MnGe<sub>4</sub>S<sub>5</sub> (space group I4, No. 79), without spin polarization by PBEsol -> volume 17.9 Å³/atom
Tl2MnSiTe4 (space group I-42m) by PBEsol -> calculated band gap 0.33 eV
Zr4CN (space group I-4m2) by MACE-MPA-0 (machine-learned potential) -> energy of formation -0.91 eV/atom
CoPdAs (space group P4/nmm) by LDA -> calculated band gap 0.00 eV
γ-TaNO, -0.8% equibiaxial strain in (100) by HSE06 -> volume 13.3 Å³/atom; vs experiment: unstrained TaNO (C2/m): volume 13.51 Å³/atom (diffraction)
La2Co17 (space group R-3m) by PET-OMat-S (machine-learned potential) -> bulk modulus 124 GPa
Pd<sub>4</sub>Pt<sub>2</sub>Cu<sub>2</sub>Co (space group Imm2, No. 44) by PET-OMat-S (machine-learned potential) -> lowest optical phonon at the zone centre (negative if imaginary) 81.62 cm⁻¹
CdPb<sub>3</sub>SSe<sub>3</sub> (space group P4mm, No. 99), (001) biaxial strain, ε<sub>∥</sub> = +1%, ε<sub>⊥</sub> = 0 by r²SCAN -> energy relative to the unstrained cell 2.090 meV/atom, mean in-plane stress, positive in tension 1.320 GPa